{"compound": "AlBAs₂", "space_group": "Cm, no. 8", "method": "DFT (r2SCAN)", "a [Å]": 12.87, "b-axis lattice constant [Å]": 7.474, "lattice parameter c [Å]": 6.408}
{"compound": "beta-hafnium molybdate", "system": "vanadium substitutional on molybdenum, 1 in 8", "method": "hybrid DFT (HSE06)", "a [Å]": 11.27, "b-axis lattice constant [Å]": 8.034, "lattice parameter c [Å]": 7.488, "avg. dopant–NN distance (5 neighbors) [Å]": 1.819, "lattice volume change on a per-atom basis [%]": 0.177}
{"compound": "Sn2TiO4", "space_group": "P42/mbc", "method": "DFT (PBEsol)", "a [Å]": 8.478, "lattice parameter c [Å]": 5.914, "experiment": "a = 8.492, c = 5.923 Å (X-ray diffraction)"}
{"compound": "Co₃PdNi₂", "space_group": "P6̄m2, no. 187", "method": "DFT (r2SCAN)", "a [Å]": 2.545, "lattice parameter c [Å]": 12.29, "density [g cm⁻³]": 9.649, "average nearest-neighbour interatomic distance [Å]": 2.471, "minimum interatomic distance [Å]": 2.454}